Calculated properties

crystal, symmetry, case, functional, remark, result, measured
ilmenite FeTiO3, R-3, on the r2SCAN+U structure, HISS, -, calculated min. direct gap 3.69 eV, -
yellow-phase SnCsI₃, Pnma, -, SCAN, -, V/N 44.9 A^3/atom, "volume 43.59 Å³/atom (300 K, diffraction)"
antifluorite Be₂C, -, -, r2SCANh, -, E_f -0.30 eV atom⁻¹, formation enthalpy -117.2 kJ/mol (298 K)
TlAgTe2, I-4m2, -, OFR2, -, E_f -0.03 eV atom⁻¹, "formation enthalpy -62.1 kJ/mol (298 K, EMF)"
Tl3AsSe3, R3m, -, vdW-DF-cx, -, V/N 28.1 A^3/atom, volume 28.50 Å³/atom (diffraction)
CaZnOS, P63mc, -, rev-vdW-DF2, -, V/N 17.3 A^3/atom, -
1T-ZrS₂, -, -, r2SCAN+D4, the highest of several in any direction, zone-centre longitudinal optic mode frequency 349 cm^-1, -
Sn₂P₂Se₆, P2₁/c, -, vdW-DF2, it relaxed far from the starting structure, calculated min. direct gap 1.42 eV, band gap 1.73 eV (single crystal)
fluorite-type BaF₂, -, -, MS2, without LO-TO splitting, highest optical phonon frequency at Γ 239 cm^-1, "highest zone-centre phonon 240.9 cm⁻¹ (fluorite, single crystal, 300 K, Raman spectroscopy)"
AgSbO₃, Fd3̄m, structure relaxed at the r²SCAN level, DD-r2SCANH with spin-orbit coupling, -, calculated band gap 2.98 eV, "band gap 2.3 eV (powder, spectroscopic ellipsometry)"
full-Heusler VRu₂Ge, -, -, BLYP, -, total magnetic moment per atom 0.25 μB/atom, -
Nb₂Mn₄O₉, P3̄c1, -, HSE06, -, E_f -2.37 eV atom⁻¹, -
NbCuK₂S₄, Fddd, -, vdW-DF2, -, lattice parameter a 5.707 angstrom; cell length b 13.399 angstrom; lattice parameter c 23.387 angstrom, "a = 5.585, b = 13.132, c = 23.126 Å (diffraction, on the paper's own axes)"
Fe₂SiO₄, Pnma, -, r2SCAN+D4, -, lattice parameter a 10.350 angstrom; cell length b 6.041 angstrom; lattice parameter c 4.813 angstrom, "a = 10.479 Å (300 K, time-of-flight neutron powder diffraction, on the paper's own axes)"
TaMn2, P63/mmc, -, r2SCANh, in its own antiferromagnetic order, total magnetic moment per atom 0.00 μB/atom, -
CrVO4-type VInO₄, -, -, LAK, -, E_f -2.38 eV atom⁻¹, -